r2SCAN predicts that hafnium tantalum silicide (HfTaSi) in Fmmm has a bulk modulus of 185 GPa.
r2SCAN gives CaOs3B2 in P6/mmm a bulk modulus of 251 GPa.
r2SCAN predicts that gallium aluminum oxide (Ga₂AlO₄) in C2/m has a volume of 12.2 Å³ per atom.
HSE06 gives copper germanate in Pmma a calculated band gap of 4.18 eV. Experimentally, it has an optical gap of 3.5 eV (roughly, at an unstated temperature, from the absorption edge).
r2SCAN gives Ca in Im-3m a resistivity at 300 K of a square wire 8 nm wide in r2SCAN, with any correction for spin-orbit coupling of 26.6 μΩ cm, a Drude lifetime of the electrons at 300 K in r2SCAN, with any correction for spin-orbit coupling of 22.7 fs, a phonon-limited resistivity at 77 K by Ziman's formula in r2SCAN, with any correction for spin-orbit coupling of 1.94 μΩ cm, a plasma energy in r2SCAN, with any correction for spin-orbit coupling of 4.88 eV, a rise of the phonon-limited resistivity with temperature at 300 K in r2SCAN, with any correction for spin-orbit coupling of 0.343 % per K and a ratio of the highest to the lowest resistivity by direction in r2SCAN, with any correction for spin-orbit coupling of 1.00.
r2SCAN predicts that magnesium orthovanadate in R-3m has a formation energy of -2.82 eV per atom.
r2SCAN+U predicts that hexagonal delafossite YCuO₂ has a net magnetic moment of 0.00 μB per atom.
HSEsol gives Hg3V2O6 in P-1 a calculated least direct gap of 2.31 eV, a density of 7.68 g/cm³ and an energy above competing phases of 11 meV/atom.
r2SCAN+rVV10 gives sodium magnesium phosphide (NaMgP₇) in P2₁3 a formation energy of -0.32 eV per atom.
the RPA on the volume (on r2SCAN's orbitals) predicts that TlF-I in P4/nmm has a volume by the RPA of 21.37 Å³ per atom. In experiments on it, the volume is 21.91 Å³/atom (diffraction).
r2SCAN gives the (310) surface plane of yttrium gallium nitride (Y₃GaN) in Pm-3m a surface energy of 1.40 J/m².
r2SCAN gives Mn3Al2Si4 in C2 a density of 5.12 g/cm³, an energy above competing phases of 74 meV/atom, a cohesive energy of 4.17 eV/atom and a states at Fermi level of 0.13 per eV per atom.
r2SCAN predicts that the Li₁₃Cr₃Mn₂Si₁₀HF₁₀(001) surface in P4mm (spin-paired calculation) has a surface energy of 0.27 J/m².
r2SCAN gives aluminum arsenate in P-1 a bulk modulus of 242 GPa. Experimentally, AlAsO4 (trigonal, P3121) has a bulk modulus of 36 GPa.
r2SCAN predicts that the Sr-Ag-Sn compound SrAg₂Sn₂ in I4/mmm has a volume of 25.7 Å³ per atom. As measured, it has a volume of 25.58 Å³/atom (diffraction).
r2SCAN predicts that MnGeO₄ in Pmn2₁ (remark: without scattering by spins) has a mean lattice thermal conductivity with one isotope of each element at 300 K by the Boltzmann equation in r2SCAN of 38.53 W/(m K).
r2SCAN gives magnesium platinum oxide (Mg₂Pt₃O₈) in P6₃mc a volume of 11.4 Å³ per atom.
r2SCAN gives PmPd4Hg in F-43m a volume of 18.2 Å³ per atom.
Meep, on r2SCAN+U with the gap of HSE06 predicts that nickel tungsten oxide (Ni₃WO₆) in R3 has a wire-grid extinction ratio at 193 nm of 40.5 dB and a wire-grid transmittance at 193 nm of 29 %.
r2SCAN+U gives potassium nickel oxide (K₅Ni₆O₁₂) in P1 (remark: the magnetic order is undecided) a largest atomic moment of 0.93 μB, a magnetisation of 0.03 T and a lead of parallel spins over the best other order of -17 meV per magnetic atom.
r2SCAN+rVV10 gives the nitrogen trifluoride(310) surface in I-43d a surface energy of 0.07 J/m².
DD-RSH-CAM with spin-orbit coupling predicts that lithium zinc aluminum arsenide (Li₄ZnAlAs₃) in Cm has a calculated band gap of 1.65 eV.
r2SCAN, from the optical spectrum gives the Ho-Cu-Bi compound Ho₅CuBi₃ in P6₃/mcm (wavelength: 633, thickness: 10) a plasma energy of the free electrons of 2.24 eV.
r2SCAN gives V₂Fe₄GeSi in R-3m a formation energy of -0.25 eV per atom.
r2SCAN predicts that scandium silicide (Sc₅Si₆) in Cmmm has a density of 3.34 g/cm³, an energy above competing phases of 29 meV/atom, a cohesive energy of 5.13 eV/atom and a states at Fermi level of 0.37 per eV per atom.
r2SCAN predicts that LiSr2ScB4O10 in P21/c has a net magnetic moment of 0.00 μB per atom.
r2SCAN gives the (10-14) surface of Nb2CN in P63/mmc a work function of 3.57 eV.
r2SCAN gives CaCoH3 in Pm-3m a calculated least direct gap of 2.03 eV.
HSE06 gives LiGeBO3 in P63 (remark: without LO-TO splitting) a highest zone-center phonon frequency of 1264 cm⁻¹.
HSE06+D3, of the electrons alone, at long wavelengths predicts that MgSbSe₂Cl in P2₁/m has a birefringence of 0.630 and a refractive index of 2.510.
Boltzmann equation in PET-MAD, on a structure that the potential relaxed and DFT didn't predicts that La2CuCdPO2Se in P4/nmm (temperature: 300) has a mean lattice thermal conductivity at 300 K by the Boltzmann equation in a learned potential of 2.60 W/(m K), a lattice thermal conductivity in its best direction at 300 K by the Boltzmann equation in a learned potential of 3.52 W/(m K), a lattice thermal conductivity in its worst direction at 300 K by the Boltzmann equation in a learned potential of 0.75 W/(m K), a ratio of the best direction's lattice thermal conductivity to the worst's at 300 K by the Boltzmann equation in a learned potential of 4.69, a mean lattice thermal conductivity with one isotope of each element at 300 K by the Boltzmann equation in a learned potential of 2.62 W/(m K) and a mean width of the phonons, as a share of their frequency, at 300 K by the Boltzmann equation in a learned potential of 6.70 %.
r2SCAN predicts that the (010) surface of Pt3Al4Si4 in Ibam has a work function of 4.46 eV.